Calculated properties

Task: estimate the rSCAN result for ordered Sn0.5Si2.5C (Amm2).
Answer: cell volume per atom 15.8 A^3/atom

Q: What does r2SCAN+SOC give for WNb2Al (P4/mmm)?
A: The cell volume per atom is 16.9 A^3/atom.

Q: What does HSE06+D3(BJ) give for Sb4Se3 (R-3m) (at p = 1 GPa)?
A: The cell volume per atom is 25.9 A^3/atom.

Task: estimate the Stillinger-Weber (force field) result for HgCd4Se4Te (Imm2).
Answer: cell volume per atom 29.0 A^3/atom

Task: estimate the PBEsol result for KPN2 (Fd-3m).
Answer: cell volume per atom 12.9 A^3/atom

Task: estimate the HSE06 result for GeSi4C (Cm).
Answer: cell volume per atom 17.1 A^3/atom

Q: What does HSE06 give for ScAg2GaS4 (I-4)?
A: The cell volume per atom is 23.1 A^3/atom.

Q: What does r2SCAN give for SrMgIn2 (Fm-3m)?
A: The cell volume per atom is 27.6 A^3/atom.

Q: What does WC give for MgO?
A: The cell volume per atom is 9.4 A^3/atom.
As measured, it has a volume of 9.33 Å³/atom (298 K, diffraction).

Q: What does HSE06 give for CdSn3 (I4/mmm)?
A: The cell volume per atom is 26.3 A^3/atom.

Q: What does PBEsol give for ScHfRu2 (Immm)?
A: The cell volume per atom is 16.1 A^3/atom.

Q: What does rigid-ion Morse (force field) give for ordered Sr0.5Ca0.5Al2O4 (F-43m)?
A: The cell volume per atom is 11.3 A^3/atom.